Calculated properties

Within r²SCAN, beryllium silicon nitride (space group Cm) is found to have a volume per atom of 8.4 Å³ per atom. In experiments on BeSiN2 (Pna21), the volume is 8.36 Å³/atom (diffraction). Within r²SCAN, Sr(OCN)<sub>2</sub> (space group Fdd2) is found to have a density ρ of 2.81 g/cm³, an energy above the lowest-energy combination of other phases of 108 meV per atom and an atomization energy per atom of 5.87 eV/atom. M'-lutetium tantalate (space group P2/c) was studied in r²SCAN+U, where its density ρ equals 9.77 g/cm³. When LuTaO4 (phase not stated) is measured, the density is 9.75 g/cm³. Within PBE, TiTaN2 (space group P63/mmc) is found to have a K<sub>0</sub> of 304 GPa. Within r²SCAN, orthorhombic FeAlO<sub>3</sub> is found to have a maximum local magnetic moment of 3.71 μ_B, a net magnetization of 0.00 T and an energy of the lowest non-ferromagnetic order relative to the ferromagnetic state of -263 meV per magnetic atom. Experimentally, FeAlO3 (Pna21) has a saturation moment per atom of 0.08 μB (orthorhombic, powder, approximate, spontaneous magnetization per Fe). (AsCl<sub>3</sub>)(AsOCl<sub>3</sub>) (space group P-1) was studied in r²SCAN+rVV10, where its ΔH<sub>f</sub> equals -0.86 eV/atom. Within PBE, cryolite-type Na3YCl6 (space group P21/c) is found to have a net magnetization of 0.00 μB/atom. Within r²SCAN+U, GdCr3(BO3)4 (space group R32) is found to have a maximum local magnetic moment of 6.90 μ_B, a net magnetization of 0.95 T and an energy of the lowest non-ferromagnetic order relative to the ferromagnetic state of 2 meV per magnetic atom.